| compound | symmetry | system | theory | remark | calculated E$_{gap}$ [eV] | experiment |
|---|---|---|---|---|---|---|
| tetragonal Ag$_4$HfZn$_5$(110) surface | P4/mmm | t$_{film}$ = 4.3 Å | DFT-HSE06 | - | 0.00 | - |
| HfTiZr2O2 | Pm | - | HISS+SOC | - | 0.00 | - |
| tetragonal SbTaTi(100) surface | I4/mmm | t$_{film}$ = 8.0 Å | DFT-HSE06 | - | 0.00 | - |
| Y2Ge5 | Pmmn | (100) surface, 3.9 Å film | DFT-HSE06 | - | 0.00 | - |
| Si2GeO6 | C2 | - | DFT-HSE06 | - | 6.84 | - |
| monoclinic F$_6$MgMo | C2/m | 2D sheet, 2-layer-thick film | HSE03 | - | 1.95 | - |
| monoclinic AlO$_3$V(100) surface | P2$_1$/m | t$_{film}$ = 9.8 Å | DFT-PBEsol | not the ground state | 0.00 | - |
| rhombohedral FeO$_2$Pt(11$\bar{2}$0) surface | R$\bar{3}$m | t$_{film}$ = 8.3 Å | DFT-HSE06 | - | 0.00 | - |
| orthorhombic AgScSe$_2$ | P2$_1$2$_1$2$_1$ | - | DFT-HSE06 | - | 1.73 | - |
| cubic MoNbW$_2$(110) surface | Fm$\bar{3}$m | t$_{film}$ = 4.5 Å | HSEsol+SOC | - | 0.00 | - |
| triclinic HgS$_2$Sn(100) surface | P$\bar{1}$ | t$_{film}$ = 11.2 Å | DFT-HSE06 | - | 0.00 | - |
| rhombohedral SSb$_2$Se$_2$ | R3m | 2D sheet, 1 ML | HSE06+D3 | - | 1.13 | SSb2Se2 (alloy, Pnma): band gap 1.25 eV (nanostructure, optical absorption) |
| tetragonal Hf$_3$Sb(100) surface | I$\bar{4}$ | t$_{film}$ = 11.1 Å | HSE03 | - | 0.00 | - |
| Mg3La4Y | P4/mmm | (110) surface, 5.4 Å film | DFT-HSE06 | - | 0.00 | - |
| monoclinic Sc$_3$SiTe$_2$(010) surface | C2/m | t$_{film}$ = 18.0 Å | DFT-HSE06 | - | 0.00 | - |
| Mo2Ru3Ni | P-6m2 | (11-20) surface, 6.8 Å film | DFT-HSE06 | - | 0.00 | - |